monoclinic AlNbO4 in C2/m, at 300 K | r²SCAN | lattice thermal conductivity 17 W/(m K) | isotopically pure lattice thermal conductivity 17 W/(m K) | lattice thermal conductivity in 100 nm grains 9.1 W/(m K) | lattice thermal diffusivity 6.9 mm²/s | isochoric heat capacity 2.47 MJ/(m³ K) | heat capacity weighted anharmonic linewidth percent of frequency 1.3; vs experimental value: thermal conductivity 2 W/(m K) (polycrystal, 90.6% dense, 298 K, laser flash with DSC heat capacity)
Sr5SeS4 in C2/m, at 600 K | r²SCAN+rVV10 | cubic forces at classical thermal displacements percent of harmonic 24 | four phonon percent of heat carrying phonons scattering 12 | tunnelling percent of conductivity 7